Simulation summary

PBE+D3(BJ) predicts that HfTiBr5Cl3 [P1] (-1.5% biaxial strain in the (001) plane) has a cell length a of 6.108 angstrom, a b of 6.264 angstrom, a unit-cell parameter c of 7.758 angstrom, a D_calc of 4.247 g/cc, a ⟨dNN⟩ of 2.406 angstrom and a minimum first-shell coordination distance d_min of Cl of 2.190 angstrom. DFT-PBEsol predicts that trigonal Ag9In5 [P3m1] has a cell length a of 2.999 angstrom, a unit-cell parameter c of 35.29 angstrom, a D_calc of 9.331 g/cc and a ⟨dNN⟩ of 2.907 angstrom. DFT-PBEsol gives orthorhombic Mg3ZnO4 [Cmmm] (-1% (001) biaxial strain) a cell length a of 5.911 angstrom, a b of 8.366 angstrom, a unit-cell parameter c of 3.009 angstrom, a D_calc of 4.515 g/cc, a ⟨dNN⟩ of 2.085 angstrom and a minimum first-shell coordination distance d_min of Mg of 2.069 angstrom. PBE+U gives Cd2FePO6 [Cmc21] a cell length a of 8.936 angstrom, a b of 11.24 angstrom and a unit-cell parameter c of 5.168 angstrom. DFT-PBE predicts that monoclinic GaAlO3 [Cm] (-1% (010) biaxial strain) has a cell length a of 12.06 angstrom, a b of 3.028 angstrom, a unit-cell parameter c of 5.735 angstrom, a D_calc of 4.727 g/cc, a ⟨dNN⟩ of 1.834 angstrom and a minimum first-shell coordination distance d_min of O of 1.781 angstrom. DFT-PBE gives tetragonal FeMn2CSn [P4/mmm] (4 GPa) a cell length a of 3.846 angstrom, a unit-cell parameter c of 3.871 angstrom, a D_calc of 8.596 g/cc, a ⟨dNN⟩ of 2.085 angstrom, a minimum first-shell coordination distance d_min of Fe of 1.936 angstrom and a first-shell Fe bond distance (max.) of 1.936 angstrom. In experiments on LaP5 (P21/m), a = 4.885, b = 9.673, c = 5.577 Å (diffraction, on the paper's own axes). DFT-PBEsol predicts that monoclinic LaP5 [P21/m] (+1.5% (001) biaxial strain) (remark: doubtful: this method may have relaxed the cell to another structure than the given one) has a cell length a of 4.699 angstrom, a b of 9.752 angstrom, a unit-cell parameter c of 5.602 angstrom, a D_calc of 4.021 g/cc, a ⟨dNN⟩ of 2.314 angstrom and a minimum first-shell coordination distance d_min of La of 2.878 angstrom. Experimentally, K3Sb (P63/mmc) has a = 6.03, c = 10.69 Å (α) and a density of 2.35 g/cm³ (Na3As type). DFT-r2SCAN predicts that hexagonal K3Sb has a cell length a of 6.076 angstrom, a unit-cell parameter c of 10.77 angstrom, a D_calc of 2.305 g/cc, a ⟨dNN⟩ of 3.546 angstrom, a minimum first-shell coordination distance d_min of Sb of 3.508 angstrom and a first-shell Sb bond distance (max.) of 3.944 angstrom. DFT-PBEsol gives tetragonal In5GaBi6 [P-4m2] a cell length a of 4.861 angstrom, a unit-cell parameter c of 14.47 angstrom, a D_calc of 9.218 g/cc, a ⟨dNN⟩ of 3.079 angstrom, a minimum first-shell coordination distance d_min of Ga of 3.035 angstrom and a first-shell Ga bond distance (max.) of 3.035 angstrom. DFT-PBE predicts that orthorhombic TaMo5 [Cmmm] (-1% (001) biaxial strain) has a cell length a of 4.464 angstrom, a b of 13.36 angstrom, a unit-cell parameter c of 3.208 angstrom, a D_calc of 11.47 g/cc, a ⟨dNN⟩ of 2.724 angstrom and a minimum first-shell coordination distance d_min of Mo of 2.712 angstrom. DFT (LDA) predicts that tetragonal RbGaCuAs2 [P-4m2] has a cell length a of 3.859 angstrom, a unit-cell parameter c of 8.382 angstrom, a D_calc of 4.904 g/cc and a ⟨dNN⟩ of 2.631 angstrom. DFT-PBEsol gives monoclinic HfCoGe2Si2 [C2] (5 GPa) a cell length a of 4.736 angstrom, a b of 8.163 angstrom, a unit-cell parameter c of 5.019 angstrom, a D_calc of 8.500 g/cc, a ⟨dNN⟩ of 2.588 angstrom and a mean distance d_avg of the 10 nearest atoms from the Co site of 2.680 angstrom. In the lab, WN (P-6m2) shows a = 2.893, c = 2.826 Å (hexagonal, WC type (Bh), possibly oxygen-containing) and a density of 15940 kg/m³ (hexagonal). DFT-PBE gives δ-WN a cell length a of 2.868 angstrom, a unit-cell parameter c of 2.902 angstrom, a D_calc of 15.89 g/cc and a ⟨dNN⟩ of 2.202 angstrom. DFT-PBE gives monoclinic GaAl2As2P [Cm] (uniaxially strained by +2.4% along [100]) a cell length a of 13.58 angstrom, a b of 3.992 angstrom, a unit-cell parameter c of 5.637 angstrom, a D_calc of 3.671 g/cc, a ⟨dNN⟩ of 2.432 angstrom and a minimum first-shell coordination distance d_min of As of 2.472 angstrom. DFT-PBE predicts that hexagonal Mn3Ni3SbP2 [P-6] (-1.2% (0001) biaxial strain) has a cell length a of 6.050 angstrom, a unit-cell parameter c of 3.583 angstrom, a D_calc of 7.668 g/cc, a ⟨dNN⟩ of 2.330 angstrom, a minimum first-shell coordination distance d_min of Sb of 2.417 angstrom and a first-shell Sb bond distance (max.) of 2.738 angstrom. DFT (LDA) gives rhombohedral Li2TaNbO6 [R3] (ordering with R3 symmetry, 70% of pairs unlike) a cell length a of 5.079 angstrom, a unit-cell parameter c of 13.69 angstrom, a D_calc of 6.253 g/cc and a ⟨dNN⟩ of 1.921 angstrom.